Simulation summary

According to PBEsol, Al2CS (P-4m2) has a calculated E_g of 0.33 eV. According to PET-MAD-S 1.6+D3(BJ) (machine-learned potential), At2Br3Cl3Fr3I (Cm) has a cell volume per atom of 38.2 Å³ per atom. At the SevenNet-l3i5 (machine-learned potential) level, AuIRb2 (R-3m) shows a cell volume per atom of 48.7 Å³ per atom. At the PET-MAD-S 1.6 (machine-learned potential) level, ordered Sn0.5Ge0.5C3 (P3m1) shows an E_form of 1.27 eV per atom. According to optPBE-vdW, C15 LaMg2 (Fd-3m) has a cell volume per atom of 28.2 Å³ per atom. When it is measured, the volume is 28.49 Å³/atom (295 K, diffraction). According to PBEsol, Pb3S4 (Pbam) has a calculated E_g of 0.00 eV. At the PBEsol level, ordered Ba2Si0.75Ge0.25O4 (Pm) shows a CBM effective mass of 0.49 mₑ. At the LDA level, CSi3 (P-4m2) shows an electronic DOS in a window of about ±0.2 eV centered on the Fermi energy of 0.138 states/eV per atom. According to PBEsol, ordered CdS0.25Te0.75 (I-42m) (remark: doubtful) has a static relative permittivity of 11.9. According to HSE06, AlCoCuTi (Pmm2) (remark: doubtful: it includes the strain energy of another functional's geometry) has an E_form of -0.02 eV per atom. At the TM level, BaAl2ZrO6 (P-3m1) shows a calculated minimum direct band gap of 2.329 eV. According to SevenNet-0 (machine-learned potential), N2NbV (Pmc21) has a compression modulus of 301 GPa. At the N12 level, Al3Fe2 (I4/mmm) shows a net magnetization of 0.00 Bohr magnetons per atom. According to PET-OMAD-S+D3(BJ) (machine-learned potential), ZrSn2S3Se3 (P3m1) has an E_form of -0.81 eV per atom. According to HSE06+BSE, barium aluminum oxide (BaAl2O4) (Ama2) has a n at 589 nm including e–h interaction of 1.750. When BaAl2O4 (P63) is measured, the refractive index is 1.683 (at 589 nm). According to HSE06, Ge2C3 (C2/m) has an E_form of 1.01 eV per atom.